Simulation summary

Calculations on YBiCo2Se5 (space group P1) with r2SCAN+rVV10 yield a net spin moment of 0.00 μB per atom.
With r2SCAN+U, we obtain for CuFeO2 (space group P3m1) a net spin moment of 0.00 μB per atom. In the lab, CuFeO2 (delafossite, rhombohedral, R-3m) shows a saturation moment per atom of 1.25 μB (powder, in a saturating field, 8 K, pulsed-field magnetization).
With r2SCAN+rVV10, we obtain for FeS2 (space group I-42d) (remark: the magnetic order is undecided) a net spin moment of 0.00 μB per atom.
Calculations on Fe11V8O30 (space group P-1) with r2SCAN+U yield a net spin moment of 0.86 μB per atom.
Calculations on W2MoN5 (space group P3) with r2SCAN yield a net spin moment of 0.00 μB per atom.
With r2SCAN, we obtain for Ti3C2 MXene (space group P6_3/mmc) a net spin moment of 0.00 μB per atom.
Calculations on RbKAg4Te3 (space group C2/m) with r2SCAN+rVV10 yield a net spin moment of 0.00 μB per atom.
Calculations on Hf4PtSi5 (space group P4/m) with r2SCAN yield a net spin moment of 0.00 μB per atom.
With r2SCAN+rVV10, we obtain for FeCoRhSbAs4 (space group P6_3mc) a net spin moment of 0.00 μB per atom.
With vdW-DF3-opt2, we obtain for MgAl2SbAsSe4 (space group P3m1) a net spin moment of 0.00 μB per atom.
With r2SCAN, we obtain for AlPO4 (space group P-1) a net spin moment of 0.00 μB per atom.
Calculations on LaMgSi2 (space group Cmcm) with r2SCAN yield a net spin moment of 0.00 μB per atom.
With r2SCAN+rVV10, we obtain for CuNi4Se5 (space group R3m) a net spin moment of 0.02 μB per atom.
Calculations on rhombohedral Al4C3 with r2SCAN+rVV10 yield a net spin moment of 0.00 μB per atom.
Calculations on SiO2 (space group P6_3/mmc) with r2SCAN+rVV10 yield a net spin moment of 0.00 μB per atom.
With r2SCAN, we obtain for NiHf2N3 (space group C2/m) (remark: the magnetic order is undecided) a net spin moment of 0.17 μB per atom.